First-principles data

Ba4Zn3Ga5 (P-6m2), (0001) surface | r2SCAN | surface energy: 0.8 J m-2
LaOBr (P4/nmm, No. 129) | rev-vdW-DF2 | net spin moment: 0.0 μB per atom
olivine-type CaMgGeO₄ | r2SCAN | density ρ: 3.73 g/cm3 | signed distance to the hull of all other phases (positive above): 0 meV atom⁻¹ | cohesive energy: 5.40 eV per atom
GaV₃O₉ (C2/c, No. 15) | r2SCAN | net spin moment: 0.0 μB per atom
Ag₅Ga(13-1) (C2/m, No. 12) | r2SCAN | vacuum work function: 4.6 eV
Si₂BP (I-42d, No. 122) | phonons at Γ and the response to a field (r²SCAN) | static dielectric constant used in AMSET: 11.8 | effective PO phonon energy ħω_PO: 81 meV
NbRhSi (Pnma, No. 62) | anisotropic Eliashberg theory in r²SCAN | anisotropic Eliashberg Tc with the r2SCAN functional (incl. SOC correction, if any): 0.0 K
Rb₂HfO₃ (Pnma, No. 62) | r²SCAN, from the elastic constants | polycrystalline longitudinal sound velocity: 3.77 km s⁻¹ | polycrystalline transverse sound velocity: 1.97 km s⁻¹ | elastic Debye temperature: 236 K
MgZnSn₂Sb₄ (I-4, No. 82) | r²SCAN+rVV10 | enthalpy of formation: -0.1 eV per atom
Si₂Se (Cmcm, No. 63) | optB86b-vdW | net spin moment: 0.0 μB per atom
Bi₂Te₄O₁₁ (C2/c, No. 15) | HSE06 | atomic volume: 16 Å³/atom; vs experimental value: Bi2Te4O11 (P21/c): volume = 15.40 Å³/atom (diffraction)
In₆WO₁₂ (R-3, No. 148), temperature: 300 | HSE06 | largest principal value of the lattice thermal conductivity tensor at 300 K (HSE06, phonon BTE): 3.46 W/m-K | HSE06-BTE average κ_lat at 300 K with no isotope scattering: 3.06 W/m-K | four-phonon scattering rate normalized to the total rate for heat-carrying phonons at 300 K (BTE at the HSE06 level): 7.4 % | mean free path above which phonons carry half of the heat at 300 K (Boltzmann transport, HSE06): 29.2 nm | 300 K lattice thermal conductivity (LTC) along a from the Peierls–Boltzmann equation using HSE06: 2.85 W/m-K | lattice thermal conductivity κb at 300 K from HSE06 BTE calculations: 2.85 W/m-K
Nb₃Se₂ (I4/mmm, No. 139) | vdW-DF-cx | enthalpy of formation: -0.6 eV per atom
tetragonal perovskite BaTiO₃ | G0W0 from r²SCAN | electron complexity factor (G0W0): 2.9 | G0W0 electron effective mass along the lightest direction: 0.49 m0 | me* (G0W0, heaviest direction): 11.47 m0 | assured n-type complexity factor calculated with G0W0: 2.5 | assured G0W0 electron DOS effective mass: 1.30 m0
Hg₂CdTe₂Se(010) (Imm2, No. 44) | r2SCAN | VBM depth below vacuum: 5.3 eV
Na2PtO2 (Immm), temperature: 300, mass of: Na, mass: 85.5 | Boltzmann equation in r²SCAN, with Na's mass set to 85.5 | r2SCAN Boltzmann-transport lattice thermal conductivity κ_lat at 300 K, averaged over x, y and z, with the mass of one element artificially changed: 12.57 W/m-K | r2SCAN Boltzmann-transport lattice thermal conductivity κl along the best-conducting direction at 300 K after mass substitution on one element: 25.51 W/m-K | κ_lat along the lowest-conductivity axis (T = 300 K, BTE, r²SCAN, mass of one atomic species changed): 5.39 W/m-K | κ_lat anisotropy ratio (max/min) at 300 K from the r2SCAN phonon BTE with mass substitution on a single element: 4.74 | isotopically pure average lattice thermal conductivity at 300 K (r2SCAN, BTE, one element's mass changed): 12.62 W/m-K | average phonon linewidth-to-frequency ratio at 300 K from the r2SCAN Boltzmann transport equation with the mass of one element modified: 1.46 %
hexagonal La₂O₂S (P-3m1, No. 164) | HSE06 | theoretical energy gap: 4.1 eV
ZnBe₂Te₃ (Cc, No. 9) | r2SCAN | maximum directional lattice thermal conductivity at 300 K from the Boltzmann transport equation with r2SCAN: 18.68 W/m-K | relative increase in r²SCAN κ_lat at T = 300 K on removing phonon-isotope scattering: 7.93 %
stannite Cu₂ZnSiTe₄ (I-42m, No. 121), temperature: 300, grain: 1, mass of: Te, mass: 31.0 | Boltzmann equation in r²SCAN, with Te's mass set to 31 | r2SCAN Boltzmann-transport lattice thermal conductivity κ_lat at 300 K, averaged over x, y and z, with the mass of one element artificially changed: 10.20 W/m-K | r2SCAN Boltzmann-transport lattice thermal conductivity κl along the best-conducting direction at 300 K after mass substitution on one element: 10.87 W/m-K | κ_lat along the lowest-conductivity axis (T = 300 K, BTE, r²SCAN, mass of one atomic species changed): 8.87 W/m-K | κ_lat anisotropy ratio (max/min) at 300 K from the r2SCAN phonon BTE with mass substitution on a single element: 1.23 | isotopically pure average lattice thermal conductivity at 300 K (r2SCAN, BTE, one element's mass changed): 10.49 W/m-K | average phonon linewidth-to-frequency ratio at 300 K from the r2SCAN Boltzmann transport equation with the mass of one element modified: 1.95 %
ordered Ge₀.₂₅Si₀.₇₅(211) (P-4m2, No. 115) | r2SCAN | surface energy: 1.4 J m-2
CoAl₆(111) (Cmcm, No. 63), without spin polarization | r²SCAN+rVV10 | surface energy: 1.1 J m-2
Hf₃Ti₂Al₃(10-12) (P6₃/mcm, No. 193) | r2SCAN | vacuum work function: 4.2 eV
CaV₃O₈ (C2/m, No. 12) | r²SCAN+U | atomic volume: 13 Å³/atom
Ca₂Cd₅ (Ibam, No. 72) | r²SCAN, with independent particles | extinction coefficient k of the film at 193 nm: 1.50 | film RI at 193 nm: 0.53